Computed values

r2SCAN gives SrAuAs (#187) ((0001)-plane biaxial strain: -2.4%) a volume of 24.2 Å³/atom.

HSE06 gives YGaI2Cl2 (#2) ((001)-plane biaxial strain: -2%) a calculated smallest direct gap of 2.413 eV and a hole mass (harmonic mean over directions) of 0.722 m_e.

HSE06 gives Y10CdAg (#65) a density of states within about 0.4 eV of the Fermi level of 1.230 states/eV per atom.

r2SCAN gives CuGe2As3 (#9) (under 2 GPa pressure) a calculated band gap of 0.00 eV.

PBEsol predicts that La4Co3Zn (#25) (using the La4Pt3Zn cell parameters) has a density of states within about 0.2 eV of the Fermi level of 1.106 states/eV per atom, a spin polarisation near the Fermi level of -6.69 % and a largest spin moment on one atom of 0.669 μB.

PET-OMat-S (machine-learned potential) predicts that PbMn5S6 (#156) (remark: without LO-TO splitting) has a top optical phonon of 296 cm-1.

PBEsol predicts that Mn4Co3Al (#71) has a net moment of 0.91 μB/atom.

PBEsol gives La3Ni2Ge2 (#71) a bulk modulus of 72 GPa.

r2SCAN+D3(BJ) predicts that C4H5N3O2 (#1) (under 3 GPa pressure) has a volume of 8.1 Å³/atom. Experimentally, C4H5N3O2 (P1) at ambient pressure has a volume of 9.69 Å³/atom (105 K, diffraction).

HSE06 gives α-ThSi2-type LaSi2 a density of states within about 0.4 eV of the Fermi level of 0.439 states/eV per atom.

r2SCAN+rVV10 gives Y3Cu4As4 (#71) a volume of 18.1 Å³/atom.

HSE06 gives Hf3SSe2Te3 (P3m1) (-1.6% biaxial strain in the (0001) plane) a density of states within about 0.2 eV of the Fermi level of 0.137 states/eV per atom.